MACE-MPA-0 (machine-learned potential) gives ordered Mg0.2Hg0.8Se0.4Te0.6 in #160 a bulk modulus of 37 GPa.

r²SCAN+D3(BJ) predicts that C2N2O6S2 in #15 (remark: doubtful) has an electron effective mass of 4.39 mₑ.

rSCAN predicts that BiCu2SbS2F4 in #38 (remark: doubtful: it includes the strain energy of another functional's geometry) has an E_form of -1.40 eV per atom.

SevenNet-0 (machine-learned potential) predicts that KB2AsO6 in #148 has a lowest Γ-point phonon frequency excluding acoustic modes (imaginary reported as negative) of 105.7 1/cm.

SG4 predicts that BiInCdTe in #160 has a computed band-gap energy of 0.00 eV.

Experiment gives WS2 (R3m) a smallest direct gap of 2.06 eV (3R, 77 K, A exciton transition energy, exciton binding not added). rev-vdW-DF2 gives 3R-tungsten disulfide a computed E_g (direct) of 1.871 eV.

r2SCAN gives Ga4In3SbAs6 in #160 ((0001)-plane biaxial strain: +2%) a lattice parameter a of 4.275 Å, a cell parameter along the c axis of 71.29 Å, a density of 5.273 g/cc, an average nearest-neighbor distance ⟨d_NN⟩ of 2.522 Å, a shortest bond length from Sb to its first coordination sphere of 2.632 Å and a d_max from Sb to its first coordination shell of 2.829 Å.

HSE06 predicts that FeCuBr2I2 in #1 ((001)-plane biaxial strain: +2%) has a hole effective mass (harmonic mean over directions) of 2.344 mₑ, a largest atomic spin magnetic moment of 3.931 Bohr magnetons, a strain energy E_s of 0.447 meV/atom and a mean in-plane stress σ_∥ (positive = tensile) of 0.093 GPa.

AM05 gives TaRuPb2O6 in #123 ((110)-plane biaxial strain: -1%) a net magnetization of 0.07 Bohr magnetons per atom.

r2SCAN gives CdSiF6 in #148 an elastic constant C33 of 78.23 GPa, an elastic constant C44 of 43.05 GPa, a Poisson's ratio (Voigt–Reuss–Hill average) of 0.198, a longitudinal sound velocity v_l (polycrystalline) of 3.809 km s⁻¹, a transverse acoustic velocity v_T in polycrystalline form of 2.338 km s⁻¹ and a Debye temperature Θ_D from the average sound velocity of 333.4 K.

LDA predicts that C10H22MgN4O16P4 in P-1 (at 4 GPa) has a hole effective mass (harmonic mean over directions) of 3.122 mₑ.

HSE06@PBE gives ordered Mg0.5Zn0.5MoO4 in #3 (strained +1.5% in shear between [010] and [001]) a computed E_g (direct) of 4.227 eV.

SCAN gives MoZrS2Te2 in #187 (fixed TiMoS2Te2 cell) an electronic density of states near the Fermi level (within about 0.2 eV) of 0.717 states/eV per atom.

LDA+U gives MgSr3O in #221 an electronic density of states near the Fermi level (within about 0.2 eV) of 0.808 states/eV per atom.

SCAN predicts that NiCu6Ge in P-6m2 (on the lattice of PdCu6Ge) has an electronic density of states near the Fermi level (within about 0.2 eV) of 0.362 states/eV per atom.

HSE06 predicts that SnCoAg2S4 in #82 has a computed band-gap energy of 2.04 eV.

r2SCAN predicts that lead-tin yellow type I (Pb2SnO4) in #139 (pressure: 12 GPa) has a computed E_g (direct) of 2.447 eV.

SOGGA11 gives MoPbSe3Te in #6 an electronic density of states near the Fermi level (within about 0.2 eV) of 0.588 states/eV per atom.

HSE06 predicts that NbCaO3 in #221 (fixed CaVO3 cell) has a computed band-gap energy of 0.00 eV.

Experiment gives unstrained TiCr2 (P63/mmc) a volume of 14.05 Å³/atom (diffraction). PET-OMAD-S (machine-learned potential) gives TiCr2 in Fd-3m (-1.2% uniaxial strain along [111]) a cell volume per atom of 12.9 Å³/atom.

r2SCAN predicts that CaZnTeSO8 in P3m1 has an electron effective mass of 0.50 mₑ.

LDA predicts that GaNi2Co in #123 has a K_u of 0.900 MJ/m³, an orbital part of the moment on the most strongly magnetic element of 0.072 Bohr magnetons and a Poisson's ratio (Voigt–Reuss–Hill average) of 0.338.

TASK predicts that Pt2SnS2Se4 in #156 (remark: doubtful: the gap is so narrow that the bands may be crossed or inverted) has a computed E_g (direct) of 1.225 eV.

WC gives Ga2Mn in #123 an electronic density of states near the Fermi level (within about 0.2 eV) of 0.461 states/eV per atom, an average electron speed at the Fermi level of 4.254 10⁵ m/s, a spin polarization near the Fermi level of -5.90 % and a largest atomic spin magnetic moment of 1.646 Bohr magnetons.

r2SCAN gives PtZrSi in #62 (under uniaxial strain of +3.6% in the [100] direction) a strain energy E_s of 14.03 meV/atom and a uniaxial tensile stress (negative in compression) of 7.397 GPa.

optPBE-vdW gives Ga6NP4As in P3m1 an E_form of -0.29 eV per atom.

HSE06 gives Ir2Pd2CoNi3Si4 in Amm2 a computed band-gap energy of 0.00 eV.

Measurements on SiS2 (I-42d) find a volume of 21.34 Å³/atom (diffraction). HSE06+D3 gives CdI2-type silicon disulfide in #164 a cell volume per atom of 18.3 Å³/atom.

GFN1-xTB (tight binding) predicts that cubic spinel zinc gallate (+1.6% [001] uniaxial strain, lateral dimensions fixed) has a strain energy E_s of 1.085 meV/atom and a uniaxial tensile stress (negative in compression) of 1.821 GPa.

optPBE-vdW gives Ga3Sc2 in #71 (remark: doubtful: it includes the strain energy of another functional's geometry) an E_form of -0.50 eV per atom.

PBEsol predicts that PtNi6Au in P4/mmm (-2.25% biaxial strain in the (001) plane, other dimensions held) has a net magnetization of 0.47 Bohr magnetons per atom.

r²SCAN+rVV10 predicts that FeBr4 in #121 has a net magnetization of 0.80 Bohr magnetons per atom.